Calculated properties

* TiRh (space group P4/mmm), +2% biaxial strain in the (001) plane: DFT (PBEsol) density of electronic states g(E) within roughly 0.2 eV on either side of the Fermi level 1.297 states/eV per atom, mean magnitude of the group velocity on the Fermi surface 3.512 10⁵ m/s, average in-plane normal stress (+ tensile, − compressive) 2.358 GPa
* orthorhombic Al2ZnO4 (space group Cmcm, orthorhombic): SevenNet-l3i5+D3(BJ) (machine-learned potential) lowest Γ-point phonon frequency excluding acoustic modes (imaginary reported as negative) 72.13 cm⁻¹
* tetragonal PtCo (space group P4/nmm, tetragonal): DFT (r2SCAN) V/N 13.2 Å³ per atom [experimental value: PtCo (P4/mmm): volume = 13.34 Å³/atom (diffraction)]
* triclinic C7H16F3NO3S (space group P-1, triclinic), P = 2 GPa: HSE06+D3 calculated VBM–CBM gap 8.27 eV
* CdBi2S4 (space group C2/m): hybrid DFT (HSE06) V/N 25.5 Å³ per atom
* trigonal HgSbAs (space group P3m1, trigonal): rev-vdW-DF2 ΔH_f 0.05 eV per atom
* monoclinic Pt5Cr (space group Pm, monoclinic), +1.2% [010] uniaxial strain: PBEsol+DMFT largest local d moment surviving at long times in the paramagnet 3.380 μ_B, largest equal-time local magnetic moment of any d shell 3.651 μ_B
* tetragonal Zn3Ta2Hf (space group P4/mmm, tetragonal): PET-OMat-S (machine-learned potential) (remark: doubtful: the cell is unstable against strain in DFT) c11 90.05 GPa, c12 201.5 GPa, c13 120.4 GPa, c33 188.5 GPa, c44 63.86 GPa